Computed values

Task: estimate the r2SCAN+U result for vanadium(IV) oxide in Pbcn, no. 60.
Answer: lead of the best altermagnetic order over the best other -74.0 meV per magnetic atom

Q: What does r2SCAN meta-GGA give for B1 Be1 W1 in Pnma, no. 62?
A: The energy of formation is -0.3 eV per atom.

Task: estimate the DD-RSH-CAM with spin-orbit coupling result for As3 O12 Rb3 Y2 in C2/c, no. 15.
Answer: theoretical band gap 8.7 eV

Task: estimate the r2SCAN meta-GGA result for Ca1 Ge1 Mn2 N4 in P1, no. 1.
Answer: density 5.09 g/cm³, energy above competing phases 100 meV/atom, cohesive energy 4.54 eV/atom and states at Fermi level 0.12 per eV per atom

Q: What does r2SCAN+rVV10 give for O7 Si2 Te1 in R3̄, no. 148 (spin-unpolarized)?
A: The energy of formation is -2.2 eV per atom.

Task: estimate the r2SCAN meta-GGA result for Nb6Si in Pmmn (no spin).
Answer: volume 18 Å³ per atom

Task: estimate the r2SCAN+U result for Co2 Mn1 O4 Zn1 in Amm2, no. 38.
Answer: energy of formation -1.5 eV per atom

Task: estimate the r2SCAN+rVV10 result for Pd1 Te4 in P3̄m1, no. 164 (spin-unpolarized).
Answer: volume 28 Å³ per atom

Q: What does r2SCAN meta-GGA give for CsBa3V7RuAs8 in C2?
A: The volume is 22 Å³ per atom.

Task: estimate the HSE06 hybrid DFT result for zinc metavanadate in Pbcn, no. 60.
Answer: theoretical least direct gap 3.52 eV
As measured, ZnV2O6 (C2/m) has a smallest direct gap of 2.6 eV (powder, diffuse reflectance).

Task: estimate the r2SCAN meta-GGA result for Al1 Ba1 Cd1 F7 in P2₁/c, no. 14.
Answer: energy of formation -3.6 eV per atom

Task: estimate the r2SCAN meta-GGA result for Al1 Cl4 O2 W1 in C2/m, no. 12.
Answer: theoretical least direct gap 1.85 eV

Q: What does HSE06 hybrid DFT give for Ge1 O8 Zr3 in P4̄3m, no. 215?
A: The volume is 11 Å³ per atom.
Experimentally, Ge1 O8 Zr3 (I-42m) has a volume of 10.91 Å³/atom (diffraction).

Task: estimate the r2SCAN+rVV10 result for As4 Fe4 Hf1 in P3̄m1, no. 164.
Answer: theoretical band gap 0.0 eV

Task: estimate the r2SCAN+rVV10 result for Nb1 Pd2 Se5 Y1 in Amm2, no. 38.
Answer: largest atomic moment 0.49 μB, magnetisation 0.00 T, size of the spin polarisation at Fermi level 0.00 % and lead of parallel spins over the best other order -5 meV per magnetic atom

Q: What does r2SCAN meta-GGA give for the Pd9 Ti1 V2 (0001) surface in P3̄m1, no. 164?
A: The surface energy is 1.6 J/m².

Task: estimate the r2SCAN+rVV10 result for Bi2 Hf1 Mn1 S6 in Pbcn, no. 60.
Answer: energy of formation -1.0 eV per atom

Q: What does r2SCAN meta-GGA give for H3 Li1 Mg1 in R3c, no. 161?
A: The volume is 9 Å³ per atom.

Q: What does r2SCAN+rVV10 give for RuWO4N in P42/ncm?
A: The net moment is 0.0 μB per atom.

Task: estimate the r2SCAN meta-GGA result for Mo2 O6 Si1 in P2₁, no. 4.
Answer: volume 12 Å³ per atom

Q: What does r2SCAN+rVV10 give for Au1 Bi1 Hf1 Te4 in P3̄m1, no. 164?
A: The density is 8.32 g/cm³, the energy above competing phases is 97 meV/atom, the cohesive energy is 3.73 eV/atom and the states at Fermi level is 0.29 per eV per atom.

Task: estimate the r2SCAN meta-GGA result for Na2NiCoO4 in P2/m.
Answer: shear modulus 69 GPa and Young's modulus 179 GPa

Task: estimate the r2SCAN meta-GGA result for Ni9S8 in Fm-3m.
Answer: density 5.20 g/cm³, energy above competing phases 26 meV/atom, cohesive energy 4.30 eV/atom and states at Fermi level 0.74 per eV per atom
Experiment gives Ni9S8 (godlevskite, C222) a density of 5.273 g/cm³ (calculated from X-ray cell).

Q: What does r2SCAN with independent particles and HSE06's gap, at long wavelengths give for Cu10W8O29 in C2/m (gap: HSE06, wavelength: 589, thickness: 500)?
A: The long-wave refractive index by independent particles is 2.41 and the long-wave birefringence by independent particles is 0.145.